Simulation summary

Experiment gives URe2 (P63/mmc) a volume of 18.24 Å³/atom (diffraction). PET-OMat-S (machine-learned potential) gives URe2 (space group Fd-3m) a volume of 18 Å³/atom.
HSE gives Co2MgSi (space group Fm-3m) an elastic constant C44 of 133.9 GPa, a Poisson's ratio (Hill average) of 0.220, a longitudinal speed of sound in a polycrystal of 7.574 km/s, a transverse speed of sound in a polycrystal of 4.537 km/s and an elastic Debye temperature of 670.7 K.
PBEsol+SOC predicts that ZrFe$_2$Sb (space group P6$_3$/mmc) (remark: not the ground state) has a density of states within about 0.2 eV of the Fermi level of 0.998 states/eV per atom, a largest spin moment on one atom of 1.605 μB and a largest orbital moment on one atom, in size of 0.043 μB.
r²SCAN predicts that Hf$_2$Nb$_2$WC$_5$ (space group R3m) (R3m-ordered, unlike-pair fraction 30%) has a density of states within about 0.4 eV of the Fermi level of 0.276 states/eV per atom and an energy relative to the R3m order with 20% unlike pairs of -11.09 meV/atom.
TM gives Cd$_2$LaRh (space group Cmcm) (uniaxial [010] strain of +2%) a density of states within about 0.2 eV of the Fermi level of 0.575 states/eV per atom.
r²SCAN gives Sr$_2$MgAl$_3$ (space group Cm) a bulk modulus of 40 GPa.
GGA-PBEsol predicts that a sheet of GeBiSbTe4 has an electron effective mass of 0.09 m_e.
GGA-PBEsol gives Au$_2$SnSb (space group Pmc2$_1$) a density of states within about 0.4 eV of the Fermi level of 0.425 states/eV per atom.
DFT-LDA gives BaInCuS$_3$ (space group Cmcm) a formation energy of -1.2 eV/atom.
PET-OMat-S (machine-learned potential) predicts that L12 PtNi$_3$ (space group Pm$\bar{3}$m) (uniaxial [110] strain of -1.5%) has an energy relative to the unstrained cell of 2.233 meV/atom and a uniaxial stress, positive in tension of -4.027 GPa.
GW (G₀W₀@r2SCAN) predicts that MgSc$_2$SiS$_6$ (space group R$\bar{3}$) has a calculated smallest direct gap of 2.842 eV.
GGA-PBEsol predicts that RuCu$_3$Al$_8$ (space group C222) has a volume of 15 Å³/atom.
HSE predicts that Mg$_6$MnAs$_2$ (space group P$\bar{6}$2m) has a calculated band gap of 0.0 eV.
HSE gives K2TlInSb2 (space group Cm) an elastic Debye temperature of 132.7 K.
MACE-MPA-0 (machine-learned potential) gives Ti$_3$Ru$_3$IrPt$_2$Sn$_3$ (space group Imm2) (uniaxial [100] strain of +0.75%) an energy relative to the unstrained cell of 0.402 meV/atom and a uniaxial stress, positive in tension of 1.074 GPa.
r²SCAN predicts that VNbFe4 (space group F-43m) has a Poisson's ratio (Hill average) of 0.250, a longitudinal speed of sound in a polycrystal of 6.240 km/s, a transverse speed of sound in a polycrystal of 3.605 km/s and an elastic Debye temperature of 505.4 K.